Simulation summary

r2SCAN+rVV10 predicts that Al(NO3)2F [Cmcm] has an average volume per atom of 11 Å³/atom.
r2SCAN+U+rVV10 predicts that TiO2(N2O4) [P-1] has an average volume per atom of 12 Å³/atom.
DFT-r2SCAN gives Cs2K2LiInSn3 [P1] an average volume per atom of 42 Å³/atom.
r2SCAN+rVV10 gives Ba4As2Te [I-42d] an average volume per atom of 37 Å³/atom.
DFT-r2SCAN predicts that the yttrium copper magnesium oxide YCuMgO3 [R3m] has an average volume per atom of 14 Å³/atom.
DFT-r2SCAN predicts that the magnesium scandium aluminum oxide MgScAlO4 [R3m] has an average volume per atom of 11 Å³/atom.
DFT-r2SCAN gives NaTi2Ge2NOF18 [P21] an average volume per atom of 14 Å³/atom.
r2SCAN+U gives LuFe2CrO6 [R3] an average volume per atom of 11 Å³/atom.
r2SCAN+U gives the cesium nickel iron oxide Cs2NiFeO4 [P-1] an average volume per atom of 18 Å³/atom.
DFT-PBEsol predicts that CaCeBiAuO6 [P2/m] has an average volume per atom of 14 Å³/atom.
DFT-r2SCAN predicts that berlinite (AlPO4) has an average volume per atom of 13 Å³/atom. As measured, it has a volume of 12.86 Å³/atom (diffraction).
DFT-r2SCAN predicts that the magnesium cadmium silicide MgCdSi [P21/m] has an average volume per atom of 21 Å³/atom.